Computed values

Task: estimate the hybrid DFT (HSE06) result for a Sn-on-In substitution (Sn_In) in Ga₄InBAs₆ (P-4m2, #115) (1 out of 4).
Answer: calculated widest gap near the Fermi level 0.874 eV and calculated gap between filled and empty levels 0.000 eV

Q: What does hybrid DFT (HSE06) give for Al₅GaN₃P₃ (P3m1, #156)?
A: The calculated widest gap near the Fermi level is 0.249 eV and the calculated gap between filled and empty levels is 0.249 eV.

Q: What does hybrid DFT (HSE06) give for a Cl-on-Se substitution (Cl_Se) (site 3 of 3) in ordered LiTaSe₁.₅S₀.₅ (P3m1, #156) (1 out of 12)?
A: The calculated widest gap near the Fermi level is 0.808 eV and the calculated gap between filled and empty levels is 0.000 eV.

Task: estimate the hybrid DFT (HSE06) result for Pb substituting for Ba in Ba2ZnReO6 (Fm-3m) (1 in 8).
Answer: calculated widest gap near the Fermi level 1.745 eV, calculated gap between filled and empty levels 0.758 eV, net spin moment of the cell 4 μB and largest spin moment on one atom 0.779 μB

Task: estimate the hybrid DFT (HSE06) result for a Cd-on-Al substitution (Cd_Al) in delafossite AlAgO₂ (R-3m, #166) (1 out of 7).
Answer: calculated widest gap near the Fermi level 2.712 eV and calculated gap between filled and empty levels 0.000 eV
In the lab, undoped AlAgO2 (R-3m) shows an optical gap of 3.6 eV (powder, diffuse reflectance).

Q: What does DFT (LDA) give for mullite-type Al₄Bi₂O₉?
A: The calculated widest gap near the Fermi level is 2.827 eV and the calculated gap between filled and empty levels is 2.827 eV.

Task: estimate the DFT (PBEsol) result for a neutral N vacancy (site 6 of 8) in ZnN6 (C2) (42-atom cell) (remark: doubtful).
Answer: calculated widest gap near the Fermi level 1.738 eV

Q: What does DD-PBE0 give for a neutral missing Y atom (v_Y) (site 3 of 3) in ordered Y₃Ta₀.₅Nb₀.₅O₇ (C2/m, #12) (calculated in a cell of 44 atoms) (remark: doubtful)?
A: The calculated widest gap near the Fermi level is 2.705 eV.